compound & space group & case & method & V/N [Å3/atom] & measured \\
\hline
Sc$_{3}$B & P$\bar{6}$m2 & - & r2SCAN & 19.1 & - \\
Sr$_{3}$RuO$_{5}$ & Pcca & - & r2SCAN & 14.6 & - \\
MnSi$_{2}$Bi & P4/mmm & - & r2SCAN+rVV10 & 17.0 & - \\
NbP & P-6m2 & - & r2SCAN & 16.0 & - \\
GeSb$_{2}$S$_{7}$ & P1 & - & r2SCAN+rVV10 & 25.7 & - \\
Rh$_{2}$SbTe$_{6}$ & Pm & - & r2SCAN+rVV10 & 26.6 & - \\
MgGeBi$_{2}$ & R3m & - & r2SCAN+rVV10 & 29.0 & - \\
SrRu2O4 & Pnma & - & r2SCAN & 11.5 & - \\
Mn$_{4}$Ir$_{2}$Pd$_{4}$Si & I4mm & - & r2SCAN & 14.5 & - \\
MoSbO$_{5}$ & P2$_{1}$/c & spin-unpolarized & r2SCAN+rVV10 & 11.4 & - \\
NaTiHg & P-1 & - & r2SCAN & 22.7 & - \\
hexagonal Co2Ge & P63/mmc & - & r2SCAN & 11.5 & - \\
MgRuO$_{4}$ & I4$_{1}$md & - & r2SCAN & 10.7 & - \\
Sc$_{3}$RhC$_{4}$ & Immm & - & r2SCAN & 11.6 & Sc3RhC4 (C2/m): volume 11.55 Å³/atom (diffraction) \\
Ag$_{6}$O(SeO$_{4}$)$_{2}$ & Fm$\bar{3}$m & spin-unpolarized & HSE06 & 15.3 & - \\
BaBe$_{2}$(BO$_{3}$)F$_{3}$ & P6$_{3}$22 & - & r2SCAN+rVV10 & 11.7 & BaBe2(BO3)F3 (P63): volume 11.75 Å³/atom (153 K, diffraction) \\
Ag$_{3}$AlP$_{2}$ & I$\bar{4}$2d & - & r2SCAN+rVV10 & 18.0 & - \\
TeSO & P1 & - & r2SCAN+rVV10 & 22.4 & - \\
La$_{4}$Zn$_{5}$P & P$\bar{1}$ & - & r2SCAN & 24.5 & - \\
PdGa$_{2}$O$_{3}$ & C2/m & - & r2SCAN & 11.4 & - \\
Fe$_{3}$SnSi & R$\bar{3}$m & - & r2SCAN & 14.6 & - \\
BiScO$_{2}$ & R$\bar{3}$m & - & r2SCAN+rVV10 & 14.9 & - \\
RhZrSbSe$_{5}$ & Pnma & - & r2SCAN+rVV10 & 24.7 & - \\
La2NbO5 & C2/m & - & r2SCAN & 15.6 & - \\